RhCo [R-3m], (11-20) surface, 3.9 Å film
functional: PBE
work function: 4.3 eV

monoclinic Bi2In2Ni3 [C2/m], (001) slab, 5.1-Å-thick slab
functional: r2SCAN
work function: 4.2 eV

rhombohedral C [R-3m], two-dimensional crystal, layer number N = 1
functional: PBE
work function: 4.4 eV
experimental value: C (graphene monolayer, P63/mmc): work function 4.4 eV (monolayer, UPS)

monoclinic N4Ti3Zr [C2/m], (010) slab, 4.6-Å-thick slab
functional: LDA
work function: 3.6 eV

orthorhombic BW, (001) slab, 10.9-Å-thick slab
functional: PBE
work function: 4.5 eV

RuFe, (110) film, about 8 Å thick, with Os for the outermost Ru
functional: PBE+rVV10L
work function: 4.9 eV

L12 Co3Pt, (111) slab, 8.3-Å-thick slab
functional: PBEsol
work function: 5.3 eV

tetragonal AlMn2Zn [P4/mmm], (110) slab, 5.8-Å-thick slab
functional: PBEsol
work function: 4.4 eV